PBEsol gives tetragonal PbBrF [P4/nmm] a mean atomic volume of 21.6 Å3/atom. As measured, it has a volume of 22.10 Å³/atom (diffraction). optB86b-vdW gives gamma-CuTi-type TiAg a mean atomic volume of 16.9 Å3/atom. In the lab, TiAg (P4/mmm) shows a volume of 17.17 Å³/atom (diffraction).